Computed values

DFT-r2SCAN run on intermetallic MgAu2In2 [Pmmn] finished: magnetic moment = 0.00 μB/atom
DFT-r2SCAN run on Ca2Ru3O8 [C2/m], neutral O vacancy finished: net magnetic moment of the vacancy supercell relative to the pristine supercell = 4 μ_B
a search for surface states (r²SCAN+rVV10, from the crystal's gap and with no slab) run on ikunolite (Bi4S3) [R-3m] (remark: with no slab calculated) finished: calculated surface electronic gap from a semilocal exchange-correlation functional = 0.00 eV
DFT-PBEsol run on Zr2GeN [P63/mmc], (20-21) surface finished: specific surface energy = 1.72 J/m²
DFT-r2SCAN run on calcium lutetium fluoride (CaLuF5) [C2/c] finished: volumetric mass density = 4.33 g/cm3, energy above the convex hull of competing phases = 117 meV atom⁻¹, E_coh per atom = 5.73 eV/atom
r²SCAN+rVV10 run on scandium selenide (Sc3Se) [Cmcm] finished: formation energy from the elements = -0.92 eV/atom
r²SCAN with the RPA's correction run on intermetallic TiIrZn2 [Pmmn], neutral vacancy on the Zn sublattice (VZn) finished: RPA-corrected zinc vacancy formation energy = 1.62 eV
r²SCAN+rVV10 run on (0001) ZnSn(BO3)2 surface [R-3] finished: specific surface energy = 1.14 J/m²
DFT-r2SCAN run on intermetallic MnCo5Ga2 [I4/mmm] finished: formation energy from the elements = -0.14 eV/atom
r²SCAN+rVV10 run on Sr3La(CN2)2F5 [P1] finished: shear elastic modulus = 22 GPa, modulus of elasticity in tension = 59 GPa
DFT-PBEsol run on (331) intermetallic Ni2VAl surface [Fm-3m], nonmagnetic calculation finished: workfunction = 4.66 eV
DFT-r2SCAN run on calcium tin oxide (Ca6Sn2O) [Fm-3m] finished: formation energy from the elements = -1.23 eV/atom
optB86b-vdW run on zirconium telluride (ZrTe3) [P2_1/m] finished: atomic volume = 29.0 Å³/atom [observed: volume 28.95 Å³/atom (293 K, diffraction)]
HSE06, as a correction to r²SCAN+rVV10 run on sodium terbium oxide (NaTbO2) [I4_1/amd], (100) facet (remark: 4f levels left out) finished: ionisation energy calculated with HSE06 = 5.46 eV, EA (HSE06) = -0.18 eV
DFT-r2SCAN run on Sm2Sn2O7 [Fd-3m] finished: volumetric mass density = 7.41 g/cm3, energy above the convex hull of competing phases = -110 meV atom⁻¹
DFT-r2SCAN run on intermetallic Pd5Al6 [Immm] finished: volumetric mass density = 7.01 g/cm3, energy above the convex hull of competing phases = 43 meV atom⁻¹, E_coh per atom = 4.65 eV/atom, N(EF) = 0.30 per eV per atom
DFT-r2SCAN run on (100) intermetallic U2Ru2Sn surface [P4/mbm] finished: workfunction = 4.02 eV
r²SCAN+rVV10 run on manganese titanium sulfide (MnTi4S8) [P-3m1] finished: atomic volume = 18.3 Å³/atom
r²SCANh run on Sr16ZrGe15O48 [Fm-3m] finished: atomic volume = 11.1 Å³/atom
DFT-PBEsol run on niobium nickel boride (NbNiB3) [Cmcm], (010) facet, nonmagnetic calculation finished: workfunction = 5.17 eV
r²SCAN+rVV10 run on intermetallic YPd3Al2 [Imma] finished: magnetic moment = 0.00 μB/atom
DFT-HSE06 run on lanthanum copper zinc phosphide (LaCuZnP2) [P3m1] finished: calculated bandgap energy = 0.49 eV
r²SCAN+rVV10 run on (100) Rb2CdSiSe4 surface [I-42m] finished: ionisation potential from a semi-local functional = 5.95 eV, semilocal EA = 3.04 eV
DFT-r2SCAN run on rock-salt CrN [Fm-3m] finished: maximum atomic magnetic moment μ_max = 2.33 μ_B, μ_0M_s = 0.00 T, E(lowest non-FM order) − E(FM) = -249 meV per magnetic atom [observed: ordered moment 2.4 μB (for Cr, in the orthorhombic phase below the Néel point, by neutron diffraction)]
DFT-r2SCAN run on TiBe8Sn7As12P4 [P1], (01-1) surface (remark: may be polar) finished: specific surface energy = 0.91 J/m²
DFT-r2SCAN run on (112) Ag16Al15SbSe8S24 surface [P1] finished: specific surface energy = 0.47 J/m²
DFT-r2SCAN run on HfTi [Cmcm] finished: volumetric mass density = 9.47 g/cm3, energy above the convex hull of competing phases = 33 meV atom⁻¹, E_coh per atom = 5.50 eV/atom, N(EF) = 0.87 per eV per atom
DFT-r2SCAN run on Heusler ScCo2Ga finished: bulk modulus K = 106 GPa
DFT-r2SCAN run on NaLaMgWO6 [C2/m] finished: volumetric mass density = 6.46 g/cm3, energy above the convex hull of competing phases = -22 meV atom⁻¹, E_coh per atom = 6.08 eV/atom
DFT-r2SCAN run on hafnium tin carbide (Hf5Sn2C3) [R-3m] finished: shear elastic modulus = 112 GPa, modulus of elasticity in tension = 273 GPa
DFT-r2SCAN run on Cu2CdSiSe4 [I-42m] finished: calculated bandgap energy = 0.74 eV
r²SCAN+D4 run on Td-TaIrTe4 finished: shear elastic modulus = 18 GPa, modulus of elasticity in tension = 46 GPa